Computed values

RuNb₂ (P3̄m1, no. 164) by MACE-MPA-0 (machine-learned potential) -> C44 84.63 GPa, Poisson's ratio from the Hill-averaged bulk and shear moduli 0.356, polycrystalline P-wave velocity 5.853 km/s, vt (polycrystal) 2.771 km/s, elastic Debye temperature θD 363.9 K
silver nickelate (AgNiO₂) (C2/c, no. 15) by DFT-PBEsol -> average volume per atom 11.2 Å³ per atom; vs observed: AgNiO2 (R-3m): volume 11.45 Å³/atom (diffraction)
CoAu3Cu (C2/c) by DFT-r2SCAN (remark: not the ground state) -> net spin moment 0.42 μB per atom
In₅AlN₅As (P6̄m2, no. 187) by r2SCAN+D3(BJ) -> average volume per atom 16.7 Å³ per atom
C₁₃H₁₆Ru (P2₁2₁2₁, no. 19), 4 GPa by HISS -> calculated VBM–CBM gap 4.49 eV
HgIn₄Se₃ (P2/c, no. 13) by DFT-PBEsol -> ΔHf -0.35 eV per atom
ordered Hg₀.₂₅Cd₀.₇₅S (R3m, no. 160) by DFT-r2SCAN -> average volume per atom 25.6 Å³ per atom
ordered SnSe₀.₅Te₀.₅ (Pmn2₁, no. 31) by r2SCAN+rVV10 -> average volume per atom 29.9 Å³ per atom
Pd₂Ge (P4/nmm, no. 129) by DFT-r2SCAN -> calculated density 10.19 g/cm^3, average nearest-neighbor distance ⟨dNN⟩ 2.448 Å, unit-cell parameter a 3.808 Å, lattice constant c 6.420 Å, closest interatomic contact involving palladium 2.409 Å; vs observed: Pd2Ge (Fe2P type, P-62m): density 10.69 g/cm³ (X-ray density)
Hf₂InCuO₆ (R3, no. 146) by DFT (LDA) (remark: doubtful: it includes the strain energy of another functional's geometry) -> ΔHf -2.80 eV per atom
Ni₂CoV₂Si₄ (P3m1, no. 156) by SCAN -> net spin moment 0.17 μB per atom
Zr₄N₃O (Cmmm, no. 65) by SOGGA -> mean density of states in a window of roughly ±0.2 eV centred on EF 0.357 states/eV per atom
BiBa₂PO₆ (Fm3̄m, no. 225) by DFT-PBEsol -> conduction-band effective mass 0.41 m₀
Bi₂OS₂ (P4/nmm, no. 129), 2 GPa by rev-vdW-DF2 -> unit-cell parameter a 3.946 Å, lattice constant c 13.70 Å, calculated density 7.754 g/cm^3, average nearest-neighbor distance ⟨dNN⟩ 2.504 Å; vs observed: Bi2OS2 (P4/nmm) at ambient pressure: a = 3.961, c = 13.808 Å (powder XRD)
HfFe2Pd9 (P4/mmm), +2% biaxial strain in the (110) plane by DFT-PBEsol -> unit-cell parameter a 3.891 Å, lattice constant c 11.83 Å, calculated density 11.58 g/cm^3, average nearest-neighbor distance ⟨dNN⟩ 2.703 Å, smallest first-neighbour distance of iron 2.703 Å, longest Fe bond length in the first coordination shell 2.799 Å
In₅Cu₂Ag (Cm, no. 8), under biaxial strain of -0.8% in the (001) plane by DFT-r2SCAN (remark: doubtful: the k-mesh, or the interpolation on it, may be too coarse) -> mean density of states in a window of roughly ±0.2 eV centred on EF 0.315 states/eV per atom
PdCaAs (P6̄m2, no. 187) by sX-LDA -> mean density of states in a window of roughly ±0.2 eV centred on EF 0.358 states/eV per atom, average electron speed at the Fermi level 7.785 10⁵ m/s
Cr7Pt (I4/mmm) by MACE-MPA-0 (machine-learned potential) -> ΔHf 0.07 eV per atom
GaPd (Pm3̄m, no. 221) by DFT-r2SCAN -> average volume per atom 14.6 Å³ per atom; vs observed: GaPd (P213): volume 14.68 Å³/atom (295 K, diffraction)
Sc4Fe (I4/m) by DFT-PBEsol -> calculated VBM–CBM gap 0.00 eV
RbFeO6I (P312), at 20 GPa by revPBE0 -> maximum spin magnetic moment on a single atom 1.847 μB
In4Ga3AlAs8 (P-4m2) by DFT-HSE06 -> calculated VBM–CBM gap 0.86 eV
ordered Ge₁.₅Si₁.₅C (Pmm2, no. 25) by GFN1-xTB (tight binding) -> calculated minimum direct band gap 0.323 eV
BaZrN2 (I-42d) by PET-MAD-S 1.6 (machine-learned potential) -> K0 86 GPa